DFT results

crystal	space group	system	method	remark	result	experiment
Cs3TeO4Cl	P-43m	-	DFT (PBEsol)	-	G_VRH 8.17 GPa; E_VRH 21.31 GPa; second-order elastic constant C11 38.03 GPa; second-order elastic constant C12 8.28 GPa; second-order elastic constant C44 5.34 GPa	-
Ca2HfZrSb3P	Pm	-	PET-MAD-S 1.6 (machine-learned potential)	-	G_VRH 39.52 GPa; E_VRH 97.86 GPa; highest Γ-point phonon frequency of the simulation cell 253.7 cm-1; energy relative to the composition-weighted average of Ca2HfZrSb4 and Ca2HfZrP4 in their P2/m forms 33.66 meV per atom; νH 0.238; longitudinal sound velocity vl (polycrystalline) 4.408 km/s	-
Hf3VCN2	I4mm	-	MACE-MPA-0 (machine-learned potential)	-	G_VRH 124.0 GPa; E_VRH 312.7 GPa; second-order elastic constant C11 399.8 GPa; second-order elastic constant C12 124.1 GPa; second-order elastic constant C13 130.1 GPa; second-order elastic constant C33 397.2 GPa	-
NiAs-type BaO	P63/mmc	P63/mmc starting geometry	PET-OMAD-S (machine-learned potential)	-	G_VRH 28.12 GPa; E_VRH 74.56 GPa; energy difference ΔE vs. the rock salt (B1) structure 3.28 meV per atom; νH 0.326; longitudinal sound velocity vl (polycrystalline) 4.149 km/s; aggregate shear-wave velocity VS 2.110 km/s	BaO (Fm-3m): Poisson's ratio 0.297 (isotropic average of measured elastic constants); BaO (rock salt, Fm-3m): shear modulus 36.7 GPa (280 K, adiabatic, Hill average of single-crystal constants, ultrasonic pulse), longitudinal speed of sound 4.489 km/s (280 K, adiabatic, Hill average of single-crystal constants, ultrasonic pulse), transverse speed of sound 2.473 km/s (280 K, adiabatic, Hill average of single-crystal constants, ultrasonic pulse)
Ag2GeTe3	Cmc21	-	PET-OMat-S (machine-learned potential)	-	G_VRH 11.68 GPa; E_VRH 31.86 GPa; νH 0.364; longitudinal sound velocity vl (polycrystalline) 3.080 km/s; aggregate shear-wave velocity VS 1.425 km/s; θD from the mean sound velocity 150.1 K	-
Mg2GeO4	P-3m1	-	rigid-ion Morse (force field)	-	G_VRH 47.98 GPa; E_VRH 125.4 GPa; second-order elastic constant C11 146.3 GPa; second-order elastic constant C12 79.88 GPa; second-order elastic constant C13 62.09 GPa; second-order elastic constant C33 308.1 GPa	Mg2GeO4 (spinel, Fd-3m): shear modulus 110 GPa (single crystal, 298 K)
NiSnO3 (nickel tin oxide)	R3c	-	PET-OMat-S (machine-learned potential)	not the ground state	G_VRH 83.17 GPa; E_VRH 214.0 GPa; second-order elastic constant C11 288.4 GPa; second-order elastic constant C12 123.3 GPa; second-order elastic constant C13 111.4 GPa; second-order elastic constant C33 241.9 GPa	-
Li2YScS4 (lithium yttrium scandium sulfide)	P2/m	-	PET-OMat-S (machine-learned potential)	-	G_VRH 30.78 GPa; E_VRH 76.79 GPa; highest Γ-point phonon frequency of the simulation cell 329.2 cm-1; νH 0.247; longitudinal sound velocity vl (polycrystalline) 5.548 km/s; aggregate shear-wave velocity VS 3.214 km/s	-
ZrCu4Al	F-43m	-	PET-MAD-S 1.6 (machine-learned potential)	-	G_VRH 52.54 GPa; E_VRH 138.4 GPa; second-order elastic constant C11 164.4 GPa; second-order elastic constant C12 107.1 GPa; second-order elastic constant C44 78.85 GPa; νH 0.317	-
Ir-Rh compound Ir7Rh2	P-31m	-	MACE-MPA-0 (machine-learned potential)	-	G_VRH 211.1 GPa; E_VRH 540.1 GPa; second-order elastic constant C11 709.7 GPa; second-order elastic constant C12 271.4 GPa; second-order elastic constant C13 244.7 GPa; second-order elastic constant C33 727.9 GPa	-
Cd2Pb2AsP2Sb	C2	-	PET-OMat-S (machine-learned potential)	-	G_VRH 16.49 GPa; E_VRH 43.63 GPa; νH 0.323; longitudinal sound velocity vl (polycrystalline) 3.237 km/s; aggregate shear-wave velocity VS 1.656 km/s; θD from the mean sound velocity 175.8 K	-
YAuAg	Cmcm	-	PET-OMat-S (machine-learned potential)	-	G_VRH 25.30 GPa; E_VRH 68.85 GPa; νH 0.361; longitudinal sound velocity vl (polycrystalline) 3.411 km/s; aggregate shear-wave velocity VS 1.593 km/s; θD from the mean sound velocity 191.0 K	-
Pd-Ag-Ga compound Pd2AgGa	I4/mmm	-	PET-OMat-S (machine-learned potential)	-	G_VRH 19.77 GPa; E_VRH 56.54 GPa; second-order elastic constant C11 142.7 GPa; second-order elastic constant C12 138.7 GPa; second-order elastic constant C13 121.9 GPa; second-order elastic constant C33 159.0 GPa	-
Al2SeSCl2	P-1	-	MACE-MPA-0+D3(BJ) (machine-learned potential)	-	G_VRH 10.22 GPa; E_VRH 25.68 GPa; highest Γ-point phonon frequency of the simulation cell 536.9 cm-1; energy relative to the composition-weighted average of AlSCl and AlSeCl in their C2/m forms -2.244 meV per atom; νH 0.257	-
MgY3N	Pm-3m	-	WC	-	G_VRH 50.99 GPa; E_VRH 125.6 GPa; second-order elastic constant C11 137.9 GPa; second-order elastic constant C12 48.02 GPa; second-order elastic constant C44 55.46 GPa; νH 0.232	-
BeLi2Br4 (beryllium lithium bromide)	I-42m	-	PET-OMAD-S (machine-learned potential)	-	G_VRH 4.72 GPa; E_VRH 12.65 GPa; second-order elastic constant C11 16.15 GPa; second-order elastic constant C12 9.10 GPa; second-order elastic constant C13 14.08 GPa; second-order elastic constant C33 21.69 GPa	-
Cs2PdH6 (cesium palladium hydride)	Fm-3m	-	DFT-LDA	-	G_VRH 5.49 GPa; E_VRH 14.80 GPa; second-order elastic constant C11 23.17 GPa; second-order elastic constant C12 12.95 GPa; second-order elastic constant C44 5.75 GPa	-
Nb2Mo3	C2/m	-	PET-OMat-S (machine-learned potential)	-	G_VRH 72.29 GPa; E_VRH 195.5 GPa; νH 0.352; longitudinal sound velocity vl (polycrystalline) 5.794 km/s; aggregate shear-wave velocity VS 2.769 km/s; θD from the mean sound velocity 362.8 K	Nb0.4Mo0.6 (alloy, bcc, Im-3m): Debye temperature 429.4 K (calorimetric)
BeCuP (beryllium copper phosphide)	R-3m	-	PET-OMAD-S (machine-learned potential)	-	G_VRH 42.74 GPa; E_VRH 115.4 GPa; second-order elastic constant C11 194.8 GPa; second-order elastic constant C12 108.8 GPa; second-order elastic constant C13 90.40 GPa; second-order elastic constant C33 188.9 GPa	-
Ir3Pd3Ge2Si	Amm2	-	MACE-MPA-0 (machine-learned potential)	doubtful: the cell is unstable against strain in DFT	G_VRH 49.99 GPa; E_VRH 138.6 GPa; νH 0.387; longitudinal sound velocity vl (polycrystalline) 4.492 km/s; aggregate shear-wave velocity VS 1.931 km/s; θD from the mean sound velocity 265.1 K	-
ordered In0.5Ga0.25Al0.25Sb	I-4	-	PET-OMat-S+D3(BJ) (machine-learned potential)	-	G_VRH 22.42 GPa; E_VRH 57.89 GPa; second-order elastic constant C11 65.26 GPa; second-order elastic constant C12 36.42 GPa; second-order elastic constant C13 36.50 GPa; second-order elastic constant C33 65.69 GPa	-
PdPtSi2	Pmc21	-	PET-OMat-S (machine-learned potential)	-	G_VRH 61.26 GPa; E_VRH 162.8 GPa; νH 0.329; longitudinal sound velocity vl (polycrystalline) 4.963 km/s; aggregate shear-wave velocity VS 2.505 km/s; θD from the mean sound velocity 337.5 K	-
Ti2Si5C7	R3m	-	PET-OMat-S+D3(BJ) (machine-learned potential)	-	G_VRH 97.92 GPa; E_VRH 251.8 GPa; second-order elastic constant C11 391.0 GPa; second-order elastic constant C12 112.0 GPa; second-order elastic constant C13 83.61 GPa; second-order elastic constant C33 420.1 GPa	-
CaMgBiH (calcium magnesium bismuth hydride)	P4/nmm	-	DFT (PBEsol)	-	G_VRH 26.35 GPa; E_VRH 64.69 GPa; second-order elastic constant C11 83.81 GPa; second-order elastic constant C12 18.34 GPa; second-order elastic constant C13 22.61 GPa; second-order elastic constant C33 63.41 GPa	-
HgZn5Se6	C222	-	PET-MAD-S 1.6 (machine-learned potential)	-	G_VRH 25.87 GPa; E_VRH 67.55 GPa; νH 0.306; longitudinal sound velocity vl (polycrystalline) 3.986 km/s; aggregate shear-wave velocity VS 2.108 km/s; θD from the mean sound velocity 243.9 K	-
ordered LiMg0.5Zn0.5Sb	P-4m2	-	PET-OMat-S (machine-learned potential)	-	G_VRH 24.05 GPa; E_VRH 59.71 GPa; second-order elastic constant C11 72.16 GPa; second-order elastic constant C12 17.74 GPa; second-order elastic constant C13 25.05 GPa; second-order elastic constant C33 66.16 GPa	-
Si5C2Ge3	R3m	-	MACE-MPA-0 (machine-learned potential)	-	G_VRH 32.20 GPa; E_VRH 85.00 GPa; second-order elastic constant C11 95.88 GPa; second-order elastic constant C12 48.67 GPa; second-order elastic constant C13 66.51 GPa; second-order elastic constant C33 212.6 GPa	-
InGa3PBi3	Amm2	-	PET-MAD-S 1.6 (machine-learned potential)	-	G_VRH 19.20 GPa; E_VRH 50.12 GPa; νH 0.305; longitudinal sound velocity vl (polycrystalline) 3.205 km/s; aggregate shear-wave velocity VS 1.697 km/s; θD from the mean sound velocity 180.6 K	-
ordered Hg0.5Zn0.5Se	Pna21	-	MACE-MPA-0 (machine-learned potential)	-	G_VRH 17.63 GPa; E_VRH 47.08 GPa; highest Γ-point phonon frequency of the simulation cell 194.9 cm-1; νH 0.335; longitudinal sound velocity vl (polycrystalline) 3.306 km/s; aggregate shear-wave velocity VS 1.646 km/s	-
GaAlPSb	Pmm2	-	PET-MAD-S 1.6 (machine-learned potential)	-	G_VRH 35.82 GPa; E_VRH 90.21 GPa; νH 0.259; empirically predicted hardness HV 5.408 GPa; longitudinal sound velocity vl (polycrystalline) 5.108 km/s; aggregate shear-wave velocity VS 2.911 km/s	-
ordered KGa0.5In0.5O2	P2/m	-	MACE-MPA-0+D3(BJ) (machine-learned potential)	-	G_VRH 53.12 GPa; E_VRH 135.8 GPa; νH 0.279; longitudinal sound velocity vl (polycrystalline) 5.871 km/s; aggregate shear-wave velocity VS 3.251 km/s; θD from the mean sound velocity 452.9 K	-
MoPt3Al2	P4/mmm	-	PET-OMat-S (machine-learned potential)	-	G_VRH 79.64 GPa; E_VRH 211.6 GPa; second-order elastic constant C11 324.2 GPa; second-order elastic constant C12 124.5 GPa; second-order elastic constant C13 164.3 GPa; second-order elastic constant C33 295.6 GPa	-